Simulation summary

Task: estimate the r2SCAN result for trigonal Hf2CAs2 in P-3m1.
Answer: enthalpy of formation -0.67 eV per atom

Q: What does r2SCAN give for tetragonal CaBe8N6 in I-4?
A: The enthalpy of formation is -1.02 eV per atom.

Q: What does r2SCAN give for rhombohedral Ca6Zr7Ti(BO3)14 in R-3?
A: The bulk elastic modulus is 125 GPa.

Q: What does r2SCAN give for Y12RuTa3O28 in P2?
A: The shear modulus G is 86 GPa and the Young's modulus is 217 GPa.

Task: estimate the r2SCAN+rVV10 result for monoclinic AlTe in C2/m.
Answer: shear modulus G 13 GPa and Young's modulus 32 GPa

Task: estimate the r2SCAN result for orthorhombic RbAlTiO4 in Pna21.
Answer: volumetric mass density 3.12 g/cm3, ΔE vs. competing phases 5 meV per atom and cohesive energy 5.97 eV per atom

Task: estimate the HSE06 result for orthorhombic Sr2BeO3 in Cmce.
Answer: calculated E_g 5.56 eV

Task: estimate the HSE06 result for WSi2P4 in P63/mmc.
Answer: calculated E_g 1.08 eV

Task: estimate the HSE06 result for monoclinic KNaLa2V2O8 in P21/m.
Answer: calculated E_g 2.88 eV

Task: estimate the r2SCAN result for an orthorhombic Ca5YGe3(111) slab in Cccm.
Answer: electron work function 2.58 eV

Task: estimate the PBEsol result for tetragonal Nb5Tl2Te2 in P4/mmm.
Answer: volumetric mass density 9.44 g/cm3 and DOS at E_F 0.77 per eV per atom

Task: estimate the DD-r2SCANH with spin-orbit coupling result for monoclinic SrCa2GeS4 in Cm.
Answer: calculated E_g 2.21 eV

Task: estimate the r2SCAN result for 2H-NbSe2 in P63/mmc (non-spin-polarized).
Answer: volume 23.1 Å³/atom
In experiments on NbSe2 (P63/mmc), the volume is 21.44 Å³/atom (diffraction).

Q: What does HSE06 give for tetragonal Li4AgI5 in I-4?
A: The calculated E_g is 4.61 eV.

Q: What does r2SCAN give for rhombohedral MgB2C2 in R-3c?
A: The calculated E_g is 0.87 eV.

Q: What does r2SCAN give for a monoclinic Y5Ag2(11-1) slab in C2/c?
A: The electron work function is 2.95 eV.

Q: What does r2SCAN give for cubic Mo6Ni16Si7 in Fm-3m?
A: The net magnetic moment μ is 0.00 μ_B/atom.

Q: What does r2SCAN give for a tetragonal Ir6ZnGa4Al(110) slab in P4mm?
A: The electron work function is 5.06 eV.

Q: What does HSE06 give for orthorhombic Be2SnSiAs4 in P2221?
A: The calculated minimum direct band gap is 1.36 eV and the calculated E_g (with SOC) is 1.29 eV.

Q: What does r2SCAN give for cubic PdO2 in Pa-3?
A: The volume is 9.8 Å³/atom.

Task: estimate the r2SCAN result for NaMgZnBeScSe5 in Pm.
Answer: enthalpy of formation -1.34 eV per atom

Q: What does r2SCAN give for monoclinic LiAl3SiB2O10 in Pc?
A: The enthalpy of formation is -2.98 eV per atom.

Q: What does r2SCAN+U give for BaCu3Ni4(P2O7)4 in P2?
A: The enthalpy of formation is -2.12 eV per atom.

Task: estimate the r2SCAN0 result for trigonal Ba7Ca16HgBr48 in P-31m.
Answer: calculated E_g 4.34 eV

Q: What does r2SCAN give for triclinic Ti8O15 in P-1 (remark: the magnetic order is undecided)?
A: The largest atomic magnetic moment is 0.31 μB, the saturation magnetic polarisation J_s is 0.05 T, the modulus of the electron spin polarization P(E_F) is 89 % and the energy of the lowest non-ferromagnetic order relative to the ferromagnetic state is -2 meV per magnetic atom.

Task: estimate the r2SCAN+rVV10 result for Zn23SiSe18S6 in Cm.
Answer: enthalpy of formation -0.80 eV per atom

Q: What does r2SCAN give for orthorhombic Mn2GaO6 in Pnma?
A: The volume is 10.1 Å³/atom.

Q: What does r2SCAN+rVV10 give for InZr3S6 in R-3?
A: The volume is 26.1 Å³/atom.

Task: estimate the HSE06 result for Mg2NiW2TeO12 in P2/c.
Answer: largest atomic magnetic moment 1.73 μB, saturation magnetic polarisation J_s 0.00 T and energy of the lowest non-ferromagnetic order relative to the ferromagnetic state -2 meV per magnetic atom

Task: estimate the r2SCAN result for orthorhombic Cu2SiO3 in P2221.
Answer: enthalpy of formation -1.63 eV per atom

Q: What does r2SCAN+rVV10 give for monoclinic BaY2Hf4Se12 in C2/m (non-spin-polarized)?
A: The volume is 28.8 Å³/atom.

Q: What does r2SCAN give for a tetragonal MoRu5Al7(001) slab in P4/nmm?
A: The electron work function is 3.31 eV.